Computed values

Within HSE06+D3, PH2F3 (Cmcm) (pressure: 2 GPa) (remark: without LO-TO splitting) is found to have a highest zone-center phonon of 2704 cm⁻¹.
Within PET-OMAD-S (machine-learned potential), La2CuOsSi6 (Amm2) is found to have a formation energy of -0.58 eV per atom.
Within HSE06, velikite (Cu2HgSnS4) (ε_biax = +0.75% in the (001) plane) is found to have a theoretical band gap of 0.77 eV. Experimentally, unstrained Cu2HgSnS4 (I-42m) has a band gap of 0.9 eV (powder, diffuse reflectance).
Within PBEsol, Ti2Rh4SiGe (Cmmm) (remark: doubtful: it relaxed to a cell whose proportions differ from the given one's by over 8%) is found to have a density of states within about 0.4 eV of the Fermi level of 0.532 states/eV per atom, a shear modulus (Hill average) of 74.44 GPa, a Young's modulus (Hill average) of 201.9 GPa, a highest zone-centre vibration of the computed cell of 358.9 cm⁻¹, an energy of mixing from TiRh2Si and TiRh2Ge in the I4/mmm structure of 1.549 meV/atom and a Poisson's ratio (Hill average) of 0.356.
RbK2Ag3Sb2 (R-3m) was studied in r2SCAN, where its lattice constant a equals 6.201 Å, its lattice constant c equals 22.91 Å, its density equals 4.771 g/cm³ and its mean distance to the nearest neighbour equals 3.094 Å.
Mg3STe2 (P-3m1) (ε_biax = +1% in the (10-10) plane) was studied in HSE06 (remark: without LO-TO splitting), where its highest zone-center phonon equals 305 cm⁻¹.
Within SevenNet-0 (machine-learned potential), PdCo8 (I4/mmm) is found to have a lowest optical phonon at the zone centre (negative if imaginary) of 111.9 cm⁻¹.
Within PET-MAD-S 1.6+D3(BJ) (machine-learned potential), Hf2SiS6 (P-31m) is found to have a shear modulus (Hill average) of 17.71 GPa, a Young's modulus (Hill average) of 44.86 GPa, a highest zone-centre vibration of the computed cell of 393.7 cm⁻¹, an energy of mixing from SiS2 and HfS2 in the P-3m1 structure of 84.80 meV/atom and a Poisson's ratio (Hill average) of 0.267.
Within PBEsol, SrMgSn3 (I-4m2) (remark: without LO-TO splitting) is found to have a highest zone-center phonon of 188 cm⁻¹.
Within PET-OMAD-S (machine-learned potential), Ca3PBr3 (Pm-3m) is found to have a bulk modulus of 41 GPa.
ordered YTe0.5S0.5 (R3m) was studied in r2SCAN (remark: without LO-TO splitting), where its highest zone-center phonon equals 300 cm⁻¹.
TiAlCu2 (P4/nmm) was studied in MACE-MPA-0 (machine-learned potential), where its formation energy equals -0.22 eV per atom.
SrCdH2O2F2 (Pm) was studied in RPA@r2SCAN, where its formation energy equals -2.19 eV per atom.
Within MGGAC, AuGaSe2 (P4_2/m) (ε_biax = +1% in the (110) plane) is found to have a theoretical band gap of 3.09 eV.
NiAs-type titanium monoselenide was studied in PBEsol, where its lowest optical phonon at the zone centre (negative if imaginary) equals 174.7 cm⁻¹.
Within HSE06, Ca4N2ClI (P-6m2) (uniaxial strain ε = -3% along [11-20]) is found to have a volume of 20.6 Å³ per atom.